First-principles data

Y2NiSiO6 (space group P4/mmm)
functional: LAK
density of states N(E) averaged over approximately E_F ± 0.2 eV: 0.059 states/eV per atom
spin polarization around the Fermi energy: 11.35 %
largest local spin magnetic moment μ_spin: 1.675 μB

trigonal GaAlNSb (space group #156)
functional: r²SCAN
density of states N(E) averaged over approximately E_F ± 0.2 eV: 0.257 states/eV per atom

Hf3ZrS4Se4 (space group P3m1)
functional: LDA
theoretical band gap: 0.40 eV

rhombohedral ZrNb5N6 (space group #155), biaxial ε_∥ = +4.5%, (10-10) plane
functional: GGA-PBEsol
V/N: 11.3 Å3/atom

monoclinic AlTaO4 (aluminum orthotantalate) (space group #15)
functional: GGA-PBEsol
D_calc: 7.992 g/cm³
⟨d_NN⟩: 1.847 angstrom
cell length a: 6.355 angstrom
b: 10.01 angstrom
cell parameter along the c axis: 4.712 angstrom
lattice parameter β (conventional cell): 131.1 °
lab value: AlTaO4 (alumotantite, Pbcn): density = 7.47 g/cm³

orthorhombic MoGeO4 (space group #65)
functional: r²SCAN
largest local spin magnetic moment μ_spin: 1.340 μB

tetrataenite (NiFe), uniaxial [001] strain of +0.8%
functional: EAM (force field)
V/N: 11.3 Å3/atom
lab value: unstrained NiFe (P4/mmm): volume = 11.49 Å³/atom (diffraction)

trigonal VNbN (space group #156)
functional: GGA-PBEsol
density of states N(E) averaged over approximately E_F ± 0.2 eV: 0.476 states/eV per atom
average Fermi velocity: 4.609 10⁵ m/s

MoO3 (space group Cmcm), -2.4% biaxial strain in the (010) plane
functional: rev-vdW-DF2
V/N: 12.6 Å3/atom
lab value: unstrained MoO3 (Pnma): volume = 12.69 Å³/atom (diffraction)

6H-carborundum, (0001) in-plane biaxial strain of +1.5%, no out-of-plane cell relaxation
functional: Tersoff (force field)
E(ε) − E(0): 8.351 meV atom⁻¹
mean in-plane stress σ_∥ (positive = tensile): 8.814 GPa

orthorhombic Mn2FePtZn4 (space group #47), uniaxial [100] strain of +1%
functional: PET-OMat-S (machine-learned potential)
V/N: 13.9 Å3/atom

monoclinic MgBiSbSe4 (space group #12), uniaxial [100] strain of +2%
functional: GGA-PBEsol
remark: doubtful: the differences between the cells may be largely numerical noise or rounding
hole effective mass m_h* harmonically averaged over directions: 0.974 m₀

rhombohedral ScBPAs (space group #160)
functional: r²SCAN
effective mass of electrons: 0.52 m₀

monoclinic Hf5Zr2N7 (space group #12), biaxial ε_∥ = +1%, (010) plane
functional: GGA-PBE
first-shell Hf bond distance (max.): 2.320 angstrom
strain along the (010) plane normal: -0.673 %

cubic Cs3LuBr6 (space group #225), external pressure of 0.5 GPa
functional: GGA-PBEsol
remark: doubtful
hole effective mass m_h* harmonically averaged over directions: 2.343 m₀

rhombohedral ZnHfP2 (space group #160), external pressure of 4 GPa
functional: PET-MAD-S 1.6 (machine-learned potential)
wavenumber of the lowest-lying optical phonon at the Brillouin zone centre (negative if imaginary): 42.42 cm⁻¹